How well do first-principles methods describe NaCl-type LaSb?

Volume
- measured: 33.93 Å³/atom (diffraction)
- measured: 34.17 Å³/atom (diffraction)
- calculated, SevenNet-l3i5 (machine-learned potential): 35.07 Å³/atom
- calculated, LAK: 37.08 Å³/atom
- calculated, DFT-LDA: 32.78 Å³/atom
- calculated, r2SCAN+D3: 34.75 Å³/atom
- calculated, BEEF-vdW: 35.6 Å³/atom
- calculated, HSE06 hybrid DFT: 34.85 Å³/atom
- calculated, HSE06+D3: 33.02 Å³/atom
- calculated, DFT (PBE): 35.08 Å³/atom
- calculated, optB86b-vdW: 34.29 Å³/atom
- calculated, rVV10: 35.79 Å³/atom
- calculated, revPBE+D3: 33.38 Å³/atom
- calculated, PBE0: 34.92 Å³/atom
- calculated, r2SCAN meta-GGA: 35.34 Å³/atom
- calculated, DFT (PBEsol): 33.57 Å³/atom

Bulk modulus
- measured: 71.5 GPa (powder, high-pressure X-ray diffraction)
- calculated, DFT-LDA: 61 GPa
- calculated, PET-OMat-S (machine-learned potential): 49.52 GPa
- calculated, r2SCAN+rVV10: 57 GPa
- calculated, MACE-MPA-0 (machine-learned potential): 49.72 GPa
- calculated, PET-MAD-S 1.6 (machine-learned potential): 46.82 GPa
- calculated, r2SCAN meta-GGA: 55 GPa
- calculated, PBE+D4: 57.24 GPa
- calculated, the RPA on the bulk modulus (on r2SCAN's orbitals): 60 GPa
- calculated, r2SCAN+D4: 56.43 GPa
- calculated, DFT (PBEsol): 57.36 GPa
- calculated, DFT (PBE): 52.21 GPa

Formation energy
- measured: -70.8 kcal/mol, or -1.54 eV/atom (formation enthalpy, NaCl type)
- calculated, rev-vdW-DF2: -1.287 eV/atom
- calculated, optB86b-vdW: -1.289 eV/atom
- calculated, AM05: -1.238 eV/atom
- calculated, PBE+D3: -1.258 eV/atom
- calculated, SevenNet-l3i5 (machine-learned potential): -1.293 eV/atom
- calculated, r2SCANh: -1.614 eV/atom
- calculated, r2SCAN meta-GGA: -1.534 eV/atom
- calculated, DFT (PBEsol): -1.255 eV/atom
- calculated, DFT (PBE): -1.277 eV/atom
- calculated, PBE0: -1.561 eV/atom
- calculated, revPBE+D3: -1.242 eV/atom
- calculated, r2SCAN+D3: -1.527 eV/atom
- calculated, HSE06 hybrid DFT: -1.518 eV/atom
- calculated, DFT-LDA: -1.258 eV/atom